PBEsol run on Na₂PbI₄ in Cmmm (remark: doubtful) finished: hole effective mass m_h* harmonically averaged over directions = 0.959 m₀
HSE06 run on Al₃BNP₃ in Cm, at 6 GPa finished: theoretical minimum direct energy gap = 0.953 eV
PET-OMat-S (machine-learned potential) run on Cs₂YSbTe₄ in P2/m (remark: without LO-TO splitting) finished: highest Γ-point phonon frequency = 159 cm-1
LDA run on LaNi₂P₂ in I4/mmm, at 2.5 GPa finished: average DOS within approximately ±0.2 eV of the Fermi level = 0.354 states/eV per atom
SCAN run on ScPtAgIn in F4̄3m finished: average volume per atom = 18 Å^3/atom
PBEsol run on YLuH₄ in P4/nmm, 2 + 2 superlattice finished: 300 K lattice-scattering resistivity in the basal plane = 12.39 uOhm cm, ρ_c (phonon-limited, 300 K) = 12.51 uOhm cm, EPC constant λ = 0.250, conduction-electron mean free path at 300 K = 11.74 nm
r2SCAN run on Mg₂CoPtSb₂ in P4̄m2 (remark: doubtful) finished: energy relative to the composition-weighted average of MgCoSb and MgPtSb in their F4̄3m forms = -10.16 meV atom⁻¹
PET-OMat-S (machine-learned potential) run on Ta₂Ti₂VN₅ in P6̄m2 finished: compression modulus = 294 GPa
WC run on Ba₂TeCl₂ in P3̄m1 finished: conduction-band effective mass = 0.57 m₀
PBEsol run on ordered Ba₀.₅Ca₀.₅ in Pmmn, on the lattice of BaSr finished: mean distance to the closest neighbouring atom = 4.212 Å, mean distance d_avg of the 12 nearest atoms from the Ca site = 4.261 Å
PBEsol run on zinc-blende gallium arsenide finished: average volume per atom = 23 Å^3/atom [experiment: volume 22.59 Å³/atom (diffraction)]
LDA run on Hf₂ZrTi₃Al₆ in C2/m (remark: doubtful: it includes the strain energy of another functional's geometry) finished: energy relative to the composition-weighted average of HfTiAl₂ and ZrTiAl₂ in their P4/mmm forms = 0.184 meV atom⁻¹
PBEsol+D3(BJ) run on ordered BeS₀.₅Se₀.₅ in P4̄m2, +1.6% uniaxial strain along [110], other dimensions held finished: E_strain = 1.600 meV atom⁻¹, longitudinal stress in uniaxial tension (+) or compression (−) = 2.359 GPa
HSE06 run on tetragonal perovskite barium metaplumbate finished: maximum zone-centre phonon frequency ω_max of the modelled cell = 655.6 cm-1
PBEsol run on D019 WCo₃, -3% biaxial strain in the (10-10) plane finished: lowest zone-center optical phonon frequency (negative if imaginary) = 103.8 cm-1
SCAN run on half-Heusler TiPtGe in F-43m, -1% uniaxial strain along [111] finished: theoretical minimum direct energy gap = 1.979 eV
PBEsol run on KInRuH₆ in P312 finished: compression modulus = 40 GPa
SevenNet-0 (machine-learned potential) run on Sc2ZnGeO6 in R3 finished: lowest zone-center optical phonon frequency (negative if imaginary) = 90.98 cm-1
PBEsol run on CaSnS₂ in P4/mmm finished: lowest zone-center optical phonon frequency (negative if imaginary) = 52.96 cm-1
vdW-DF3-opt2 run on LaPdIn2Si in Imm2 finished: average DOS within approximately ±0.2 eV of the Fermi level = 0.260 states/eV per atom
SOGGA11 run on ScAsSe in I4/mmm finished: formation energy per atom = -1.3 eV per atom
PBEsol run on LaInS2 in Amm2 finished: theoretical density = 5.764 g cm⁻³, mean distance to the closest neighbouring atom = 2.723 Å, a = 4.270 Å, lattice parameter b = 3.954 Å, unit-cell parameter c = 10.85 Å, average distance from the S site to its first coordination shell = 2.921 Å
PET-OMAD-S+D3(BJ) (machine-learned potential) run on MgLiVO4 in Cmcm finished: lowest zone-center optical phonon frequency (negative if imaginary) = 104.0 cm-1
r2SCAN run on Li₂RaSiS₄ in I4̄2m finished: conduction-band effective mass = 0.45 m₀